Task: estimate the r2SCAN result for moissanite-6H (CSi) (temperature: 300, carriers: electrons, doping: 19).
Answer: longitudinal (P-wave) modulus fed into AMSET 498 GPa

Task: estimate the r2SCAN result for the (1 1 1) face of orthorhombic Si₂Y (#63).
Answer: work function 3.71 eV
In the lab, Si2Y (phase not stated) shows a work function of 3.2 eV (thermionic emission).

Task: estimate the r2SCAN+rVV10 result for SnSO4 (P-1).
Answer: average volume per atom 14.0 A^3/atom
In experiments on SnSO4 (Pnma), the volume is 13.87 Å³/atom (diffraction).

Task: estimate the r2SCAN+rVV10 result for the (311) surface of SiAs4Se8 (F-43m).
Answer: surface energy γ 0.31 J m-2

Q: What does r2SCAN+rVV10, against HSE06's band edges give for an interstitial aluminum atom in tetragonal BiGa₂P (#122)?
A: The depth of the deepest CTL from the closest band edge is 0.17 eV.

Q: What does r2SCAN+rVV10 give for tetragonal AlBi₂In (#115)?
A: The formation enthalpy is 0.00 eV per atom.

Task: estimate the the study of doping limits (r2SCAN, against HSE06's band edges) result for RuSbS (P21/c).
Answer: upper limit of the Fermi level under n-type doping, measured down from the CBM -0.20 eV and lowest Fermi level attainable by p-type doping, referenced to the VBM -0.39 eV

Task: estimate the r2SCAN result for the (11-20) surface of SmPt2Cu3 (P6/mmm).
Answer: work function 4.12 eV

Q: What does r2SCAN give for the (1 0 1̄) face of monoclinic Ge₁₁N₁₆Sn (#6) (remark: may be polar)?
A: The surface energy γ is 1.88 J m-2.

Task: estimate the r2SCAN result for the (010) surface of LaMg3Mn2O8 (Amm2).
Answer: surface energy γ 0.23 J m-2

Task: estimate the r2SCAN result for TiMnGa2 (I4/mmm).
Answer: bulk modulus B 97 GPa

Q: What does r2SCAN give for the (0001) surface of ScAuGe (P63mc)?
A: The surface energy γ is 1.31 J m-2.

Q: What does r2SCAN give for tetragonal GdIn₅Pt₂Sn₂ (#139)?
A: The average volume per atom is 23.1 A^3/atom.

Task: estimate the r2SCAN result for hexagonal Ni₂Sn (#194).
Answer: average volume per atom 13.6 A^3/atom

Q: What does r2SCAN give for rhombohedral Nd₅Se₄ (#166)?
A: The average volume per atom is 28.5 A^3/atom.

Task: estimate the r2SCAN result for orthorhombic As₂Zr (#62).
Answer: crystal density 6.95 g/cc, energy above the convex hull of competing phases -72 meV atom⁻¹, cohesive energy per atom 4.76 eV per atom and DOS(E_F) 0.12 per eV per atom